Within DFT (PBEsol), Ge3PO4F3 (space group P1) is found to have a static permittivity of 12.5.
Within DFT (PBEsol), MgTe (space group P4_2/mnm) (at 1.5 GPa) is found to have a static permittivity of 7.6. When MgTe (β, wurtzite, P63mc) at ambient pressure is measured, the static permittivity is 6.1.
K3AuSe2 (space group R-3c) was studied in r2SCAN meta-GGA, where its static permittivity equals 6.4.
Within DFT (PBEsol), ordered GaSe0.75S1.25 (space group P1) (+2.4% biaxial strain in the (001) plane, other dimensions held) (remark: doubtful) is found to have a static permittivity of 11.8.
Within DFT (PBEsol), Be2Al2Si2P5N (space group P1) (-1.2% uniaxial strain along [100]) (remark: doubtful) is found to have a static permittivity of 12.9.
Within r2SCAN meta-GGA, α-Si3N4 (+4.5% shear strain between [0001] and [11-20]) is found to have a static permittivity of 7.7. As measured, unstrained Si3N4 (α, P31c) has a static permittivity of 7.68 (CVD, at 35 GHz, density 3.15 g/cm3).
MgSnP2 (space group I-42d) (+3.6% uniaxial strain along [110]) was studied in DFT (PBEsol) (remark: doubtful), where its static permittivity equals 12.3.
alpha-PbO2-type GeO2 (+4.5% shear strain between [010] and [100]) was studied in r2SCAN meta-GGA, where its static permittivity equals 13.5. In the lab, unstrained GeO2 (P42/mnm) shows a static permittivity of 14.5 (single crystal, in the basal plane, infrared reflectance).
Within r2SCAN meta-GGA, orthorhombic LaGaO3 (space group Pnma) is found to have a static permittivity of 27.0. In the lab, it shows a static permittivity of 25 (distorted perovskite).
Within r2SCAN meta-GGA, BaPdO3 (space group C2/m) is found to have a static permittivity of 20.5.
CsSr2O6I (space group R-3) was studied in PBEsol+D3(BJ), where its static permittivity equals 9.4.
Within r2SCAN+D4, SrZnO2 (space group R-3m) (-2% biaxial strain in the (10-10) plane) is found to have a static permittivity of 6.3.
CsNaCdSnS4 (space group I-4) was studied in DFT (PBEsol), where its static permittivity equals 9.2.
Within r2SCAN meta-GGA, Sr5MgSe6 (space group C2/m) is found to have a static permittivity of 16.0.
Within DFT (PBEsol), Ba2PdSe (space group R-3m) (remark: doubtful) is found to have a static permittivity of 18.8.
MgLa2ZrO6 (space group C2/m) was studied in DFT (PBEsol), where its static permittivity equals 42.0.